DFT results

| Compound | Space group | Case | Functional | Remark | Result | measured |
|---|---|---|---|---|---|---|
| Al1 Au1 Sc1 | #190 | neutral antisite aluminum on the scandium sublattice (Al_Sc), periodic cell with 36 atoms | r2SCAN | - | D(E) averaged from about 0.4 eV below to about 0.4 eV above EF 0.405 states/eV per atom | - |
| Nb5W4Mo | P4/mmm | - | HSE06 | doubtful: it includes the strain energy of another functional's geometry | heat of formation -0.05 eV/atom | - |
| (101̄0) Ga3 Mg2 Pd1 surface | #194 | 13.6 Å thick | r²SCAN+D3(BJ) | doubtful: it includes the strain energy of another functional's geometry | surface energy σ 0.97 J/m² | - |
| Pd1 Pt3 Se3 Te5 | #146 | - | SCAN | doubtful: it includes the strain energy of another functional's geometry | excess enthalpy over a mechanical mixture of R3̄ PdPt₃Se₈ and R3̄ PdPt₃Te₈ -0.833 meV atom⁻¹ | - |
| Ge3 N4 O2 Si1 | #1 | neutral vacancy on the oxygen sublattice (V_O) (next to 2 Ge), periodic cell with 30 atoms | HSE06 | - | computed largest gap near EF 4.421 eV; computed E_gap (HOMO-LUMO) 4.421 eV | - |
| Pb2 S2 Se1 Sn1 | #164 | - | SevenNet-l3i5 (machine-learned potential) | - | mean atomic volume 27.3 Å3/atom | - |
| (110) Ir1 Ru1 Sc1 Zr1 surface | #216 | 4.5 Å thick | HSE06 | - | electron work function 4.00 eV | - |
| (100) Co1 Fe4 Ni2 Pd1 surface | #107 | 9.0 Å thick | PBEsol | - | D(E) averaged from about 0.2 eV below to about 0.2 eV above EF 0.949 states/eV per atom; spin polarization around the Fermi energy -59.49 %; largest single-site spin moment (m_max) 2.966 μ_B | - |
| MnCo2Al3 | P4/mmm | - | PBEsol | - | shear sound speed (polycrystalline) 4.239 km s⁻¹; Debye characteristic temperature from elastic data 617.6 K | - |
| LaPt6Ge3Si | P-6m2 | neutral Ge vacancy, 33-atom cell | r2SCAN | - | D(E) averaged from about 0.4 eV below to about 0.4 eV above EF 0.390 states/eV per atom | - |
| Li1 Mn3 Pt4 Sn4 | #215 | - | LDA | doubtful: it includes the strain energy of another functional's geometry | heat of formation -0.21 eV/atom | - |
| AlIn2N2P | Imm2 | - | HISS | - | computed band gap 1.35 eV | - |
| w-BN | - | - | HSE06 | - | computed largest gap near EF 6.535 eV; computed E_gap (HOMO-LUMO) 6.535 eV | BN (hexagonal, P63/mmc): band gap 6.0 eV |
| scheelite ZrGeO₄ | - | bismuth substituting for zirconium (Bi_Zr), substitution level 1/8 | r²SCAN+D3(BJ) | - | computed largest gap near EF 3.259 eV; computed E_gap (HOMO-LUMO) 0.000 eV | - |
| Cu5 Sc1 | #191 | - | HSEsol | - | elastic constant C33 226.6 GPa; elastic constant C44 40.00 GPa; Poisson's ratio νH in the Hill approximation 0.325 | - |
| Al1 Li1 O6 Si2 | #21 | mercury substituting for aluminum (Hg_Al), substitution level 1/4 | MACE-MPA-0 (machine-learned potential) | - | substitutional energy 8.40 eV | - |
| B4 Ga1 P4 Sb1 | #82 | carbon substituting for phosphorus (C_P), substitution level 1/16 | PBEsol | - | substitutional energy 2.19 eV | - |
| LaIrIn4 | Pmma | - | SOGGA | doubtful: it includes the strain energy of another functional's geometry | heat of formation -0.44 eV/atom | - |
| (001) Co4 Ge6 Zr1 surface | #121 | 4.3 Å thick | N12 | - | D(E) averaged from about 0.2 eV below to about 0.2 eV above EF 0.639 states/eV per atom | - |
| Cu1 O1 | #131 | - | LDA | - | D(E) averaged from about 0.4 eV below to about 0.4 eV above EF 0.550 states/eV per atom | - |
| (110) Ga1 In1 La1 Y1 surface | #216 | 10.5 Å thick | optB88-vdW | - | electron work function 3.43 eV | - |
| Al2 Ga2 Ru1 Sc3 Zn1 | #38 | - | HISS | - | D(E) averaged from about 0.4 eV below to about 0.4 eV above EF 0.490 states/eV per atom; excess enthalpy over a mechanical mixture of P6̄2m Sc₃RuGa₂Al₃ and P6̄2m Sc₃RuGa₂Zn₃ 0.931 meV atom⁻¹ | - |
| (100) Cd2 Hg2 Se5 Zn1 surface | #119 | 8.5 Å thick | r2SCAN | - | surface energy σ 0.28 J/m² | - |
| VTaC2 | C2/m | (100) surface, 19.4 Å film | PBEsol | - | surface energy σ 1.63 J/m² | - |
| (010) K2 O5 Ti2 surface | #12 | 5.7 Å thick | HSE06 | - | computed band gap 5.13 eV | - |
| Au1 Cu1 Sn2 | #1 | neutral copper self-interstitial (Cuᵢ), 24-site supercell, all Δμ = 0 relative to the elemental phases | WC | doubtful: it includes the strain energy of another functional's geometry | E_f 0.03 eV | - |
| Ac4O4BrCl3 | I4mm | - | LDA | doubtful: it includes the strain energy of another functional's geometry | excess enthalpy over a mechanical mixture of P4/nmm AcOBr and P4/nmm AcOCl 5.347 meV atom⁻¹ | - |
| Co1 Pd12 Rh2 | #12 | - | r2SCAN | - | mean interatomic distance between rhodium and its 12 nearest neighbouring atoms 2.718 Å; mean interatomic distance between cobalt and its 12 nearest neighbouring atoms 2.711 Å | - |
| Ga1 Nb1 O4 | #12 | - | SevenNet-0+D3(BJ) (machine-learned potential) | - | mean atomic volume 12.8 Å3/atom | Ga1 Nb1 O4 (C2): volume 12.59 Å³/atom (diffraction) |
| TiNbGaC | P-6m2 | neutral Ti-on-Nb antisite, 32-atom cell, from the pure elements | SevenNet-l3i5 (machine-learned potential) | - | E_f -0.54 eV | - |
| Al1 Cu2 Ga1 Se1 Te3 | #8 | - | sX-LDA | doubtful: it includes the strain energy of another functional's geometry | excess enthalpy over a mechanical mixture of Cm Cu₂Ga₂SeTe₃ and Cm Cu₂Al₂SeTe₃ -2.166 meV atom⁻¹ | - |
| Ba3 Mg4 Sr1 | #123 | neutral hydrogen at an interstitial site (Hᵢ), periodic cell with 32 atoms | WC | - | D(E) averaged from about 0.4 eV below to about 0.4 eV above EF 0.848 states/eV per atom | - |